NiCu4Al2 in R3m | PET-OMat-S (machine-learned potential) | average volume per atom 12.6 Å³ per atom
In₆P₃As₂Sb in #115, at 6 GPa | GFN1-xTB (tight binding) | average volume per atom 26.0 Å³ per atom
Ag2TaNbO6 in C2 | r2SCAN | average volume per atom 15.9 Å³ per atom
NiAs-type CrTe in P63/mmc, -1.2% biaxial strain in the (11-20) plane | LDA | average volume per atom 20.6 Å³ per atom; vs experiment: unstrained CrTe (P63/mmc): volume 21.31 Å³/atom (diffraction)
Ni₆SbTe₂ in #107, -1% biaxial strain in the (110) plane | PET-MAD-S 1.6 (machine-learned potential) | average volume per atom 15.1 Å³ per atom
Ce₃Ga intermetallic in #221, at 1 GPa | LDA | average volume per atom 22.1 Å³ per atom
Cs₂CaSnBr₆ (cesium calcium tin bromide) in #123, at 2 GPa | rev-vdW-DF2 | average volume per atom 35.9 Å³ per atom
wurtzite magnesium telluride | revPBE | average volume per atom 35.3 Å³ per atom; vs experiment: volume 32.42 Å³/atom (diffraction)